DFT results

When orthorhombic PtYGe₂ (Immm, No. 71) is calculated with r2SCAN meta-GGA, the G is 59 GPa and the tensile modulus is 152 GPa.
When tetragonal BeMo₂ (I4/mcm, No. 140) is calculated with r2SCAN meta-GGA, the atomic volume is 13 Å³/atom.
We ran r2SCAN+U on triclinic LiCoPO₅H (P1̄, No. 2) and found that its atomic volume is 9 Å³/atom.
We ran a symmetry test for polarity (on r2SCAN+rVV10's structure) on tetragonal Mn₉Zn₃O₁₆ (P4̄m2, No. 115) and found that its ideal switching field is 0 MV/cm.
We ran r2SCAN meta-GGA on the (001) surface of Li4CoTeO6 (C2) and found that its surface formation energy is 0.9 J/m².
We ran r2SCAN+rVV10 on Y2BiO2 (I4/mmm) and found that its formation energy from the elements is -3.0 eV/atom.
We ran r2SCAN meta-GGA on Zr2O (P312) and found that its bulk modulus is 164 GPa.
When orthorhombic CuNa₂P (Cmcm, No. 63) is calculated with HSE06 hybrid DFT, the net spin moment is 0.0 μ_B/atom.
When orthorhombic Cu₂GeTeS₂ (Imm2, No. 44) is calculated with HISS, the calculated Eg (HISS) is 1.34 eV and the calculated difference between the lowest direct and fundamental band gaps (E_dir − Eg) in HISS is 0.34 eV.
We ran phonons at Γ and the response to a field (r2SCAN+rVV10) on monoclinic Sn₂Ba₃P₄ (P2₁/c, No. 14) and found that its ε_static as supplied to AMSET is 17.4 and its effective polar optical phonon energy is 27 meV.
We ran r2SCAN meta-GGA on cubic GeO₂ (I4̄3m, No. 217) and found that its formation energy from the elements is -1.7 eV/atom. As measured, GeO2 (phase not stated) has a formation enthalpy of -538 kJ/mol (298 K).
We ran r2SCAN meta-GGA on tetragonal Nb₄KO₅F (P4/mmm, No. 123) and found that its net transport spin polarization along the majority-spin direction is 0.00 %, its minimum directional plasma frequency is 0.91 eV, its ωp (maximum over directions) is 3.11 eV, its ρλ is 34.6 10⁻¹⁶ Ω m², its ρλ figure of merit along the optimum axis is 24.6 10⁻¹⁶ Ω m² and its resistivity times electron mean free path along the axis where the product is largest is 189.4 10⁻¹⁶ Ω m².
We ran r2SCAN meta-GGA on triclinic Ir₂Co₁₃ (P1̄, No. 2) and found that its mass density is 11.10 g/cm³, its E_compound − E_competing phases is 21 meV per atom, its cohesive energy is 5.03 eV/atom and its electronic density of states at the Fermi level N(EF) is 0.71 per eV per atom.
When orthorhombic In₂Ba₂Se₅ (Pbca, No. 61) is calculated with r2SCAN+rVV10, the net spin moment is 0.0 μ_B/atom.
When CuAlGeTe4 (I-4) (temperature: 300, mass of: Cu, mass: 200.6) is calculated with Boltzmann equation in r2SCAN, with Cu's mass set to 200.6, the relative coherence contribution to the lattice thermal conductivity at room temperature (BTE, r2SCAN, one element's mass changed) is 1.22 %, the 4-phonon to total scattering rate ratio τ_4ph⁻¹/τ_tot⁻¹ for heat-carrying modes with one element's mass rescaled (phonon BTE, r2SCAN, 300 K) is 7.7 %, the mean free path Λ50 at which the normalized cumulative κ_lat reaches 0.5 (r²SCAN BTE, one element's mass modified, T = 300 K) is 115.6 nm, the a-axis lattice thermal conductivity κ_lat at room temperature with mass substitution on one element (r2SCAN, phonon BTE) is 3.27 W m-1 K-1, the b-axis lattice thermal conductivity at room temperature (BTE, r2SCAN) with the atomic mass of one element changed is 3.27 W m-1 K-1 and the κL along c at room temperature (r2SCAN BTE, mass of one atomic species changed) is 3.04 W m-1 K-1.
When strontianite (SrCO₃) is calculated with r2SCAN meta-GGA, the atomic volume is 13 Å³/atom. In experiments on it, the volume is 12.95 Å³/atom (diffraction).